B2PAs (space group P-4m2) | r2SCAN | Debye temperature from elastic constants: 850.1 K
trigonal ordered Hg0.5Zn0.5S (space group P3m1, no. 156) | LDA | computed lowest direct bandgap: 0.265 eV
orthorhombic MnS (space group Cmc21, no. 36) | r2SCAN (remark: doubtful) | effective mass of electrons: 1.18 m_e
orthorhombic CsAu2Br3 (space group Cmcm, no. 63) | LDA | computed VBM–CBM gap: 1.23 eV
trigonal In2AlP3 (space group P3m1, no. 156), [0001] axis strained uniaxially by -0.8% | PBE | computed VBM–CBM gap: 1.13 eV
tetragonal ThGa2 (space group I41/amd, no. 141), +0.8% isotropic strain within the (001) plane | r2SCAN | atomic volume: 22.4 Å3/atom [measured: unstrained ThGa2 (I41/amd): volume = 22.10 Å³/atom (diffraction)]
trigonal RuCoNiSi6 (space group P3m1, no. 156) | PET-OMat-S (machine-learned potential) | elastic constant C44: 47.65 GPa
trigonal Zn4SSe2Te (space group P3m1, no. 156) | Stillinger-Weber (force field) | elastic constant C44: 27.76 GPa | ν_H: 0.321 | polycrystalline longitudinal sound velocity: 5.069 km s⁻¹ | polycrystalline shear wave velocity: 2.604 km s⁻¹ | Debye temperature from elastic constants: 302.4 K
orthorhombic ordered ReSe0.5Te1.5 (space group Imm2, no. 44) | rev-vdW-DF2 | DOS within ~0.4 eV of E_F: 0.564 states/eV per atom
Zr5SiN8 (space group I-4) | HSE06@PBE | computed VBM–CBM gap: 2.50 eV
orthorhombic W3GeSi5 (space group Fmm2, no. 42), uniaxial [001] strain of -3%, laterally clamped | PBE | strain energy per atom: 21.43 meV atom⁻¹ | uniaxial tensile stress (negative in compression): -17.16 GPa
orthorhombic KNbO3, relaxed from Pm | PBEsol0 | computed lowest direct bandgap: 5.045 eV
trigonal HfVS4 (space group P-3m1, no. 164), ε_biax = -3.6% in the (0001) plane, all other strains zero | rev-vdW-DF2 | spin polarisation near the Fermi level: 16.83 % | half-trace of the in-plane stress tensor (compression negative): -6.271 GPa
rhombohedral In3GaAlSb5 (space group R3m, no. 160) | MACE-MPA-0+D3(BJ) (machine-learned potential) | lowest ω_opt(Γ) (< 0 if imaginary): 25.46 cm⁻¹
rhombohedral ScGeSbTe4 (space group R3m, no. 160) | r2SCAN (remark: doubtful) | DOS within ~0.2 eV of E_F: 0.050 states/eV per atom
orthorhombic HfGeO4 (space group Pmn21, no. 31), using the HfTiO4 cell parameters | vdW-DF2 | computed lowest direct bandgap: 3.445 eV